According to LDA, α-PbO2-type SnO2 in Pbcn (+2.4% equibiaxial strain in (001), other strain components zero) has an energy relative to the unstrained cell of 16.70 meV/atom and a mean in-plane stress, positive in tension of 9.149 GPa. According to MACE-MPA-0+D3(BJ) (machine-learned potential), CsCaBr2Cl in Cmmm has a bulk modulus of 22 GPa. According to PBEsol+DMFT, Ti3V2WRh3Ga3 in Imm2 has a largest lasting moment of a d shell in the paramagnet of 2.688 μB and a largest instantaneous moment of a d shell of 3.016 μB. According to HSE06, ScBS3 in C2/m has a calculated smallest direct gap of 2.333 eV. According to WC, CoSn in P6_3/mmc has a calculated band gap of 0.00 eV. Measurements on CoSn (P6/mmm) find a band gap of 0 eV (metallic, no gap). At the HSE06 level, LaZn2P2 in I4/mmm shows a formation energy of -0.75 eV per atom. According to PBEsol+SOC, KFeO3 in R3 has a magnetic moment of 0.00 μB per atom. At the PET-OMat-S (machine-learned potential) level, CrTiWN3 in P3m1 shows an elastic constant C44 of 70.18 GPa, a Poisson's ratio (Hill average) of 0.265, a longitudinal speed of sound in a polycrystal of 6.604 km/s, a transverse speed of sound in a polycrystal of 3.734 km/s and an elastic Debye temperature of 583.2 K. At the SG4 level, CaCdOS in P6_3mc shows an elastic Debye temperature of 320.9 K. According to HSE06, BaRu2SiP in I4mm (remark: doubtful: it includes the strain energy of another functional's geometry) has a formation energy of -0.92 eV per atom. According to HSE06, Ta3RuCd2 in P4/mmm has a calculated band gap of 0.00 eV. According to PET-OMat-S (machine-learned potential), NbVC in P21/m (remark: without LO-TO splitting) has a highest zone-center phonon of 680 cm⁻¹. At the PBEsol level, CsCl-type VRu shows an elastic constant C44 of 110.6 GPa, a Poisson's ratio (Hill average) of 0.356, a longitudinal speed of sound in a polycrystal of 6.407 km/s, a transverse speed of sound in a polycrystal of 3.031 km/s and an elastic Debye temperature of 430.6 K. According to PBEsol, In3Al3P5Bi in Cm has a formation energy of -0.24 eV per atom. According to r2SCAN, Cd2Zn3S4Se in R3m has a volume of 22.4 Å³ per atom. According to r²SCAN+SOC, HfIn3N4 in Pm-3m has a volume of 12.8 Å³ per atom. According to r2SCAN, In3B2P2As3 in R3m has a density of 5.056 g/cm³, a mean distance to the nearest neighbour of 2.273 Å, a lattice constant a of 3.891 Å, a lattice constant c of 49.04 Å and a mean distance from the B site to its 4 nearest neighbours of 2.244 Å. According to r2SCAN, CaTi2Ir2 in I4/mmm (at p = 5 GPa) has a lowest optical phonon at the zone centre (negative if imaginary) of 112.9 cm⁻¹. According to r2SCAN, InGaS2 in I4/mcm has a bulk modulus of 39 GPa. According to OFR2, SrPbFeBiO6 in F-43m (on the lattice of SrPbFeNbO6) has a density of states within about 0.2 eV of the Fermi level of 0.323 states/eV per atom, a spin polarisation near the Fermi level of -85.54 % and a largest spin moment on one atom of 2.376 μB. According to HSE12s, MgPtPd2 in P4/mmm ((001) plane strained biaxially by -2%) (remark: without LO-TO splitting) has a highest zone-center phonon of 260 cm⁻¹. At the PBEsol level, BiInO3 in Pnma shows a calculated band gap of 2.45 eV. According to r2SCAN, PbHg2MgTe2S2 in C2 has a mean electronic relative permittivity of 8.062 and a long-wavelength refractive index (mean over directions) of 2.839. At the HSE06 level, LaPt2ZnAg in F222 shows a calculated band gap of 0.00 eV.